NaSn2As2 (R-3m) (at 1 GPa) was studied in PET-OMAD-S (machine-learned potential), where its mean atomic volume equals 24.8 A^3/atom. In the lab, NaSn2As2 (R-3m) at ambient pressure shows a volume of 25.55 Å³/atom (diffraction).

Within GGA-PBEsol, rhombohedral ZnCdW2O6 (R32) (under biaxial strain of -1.5% in the (0001) plane) is found to have a mean atomic volume of 11.0 A^3/atom.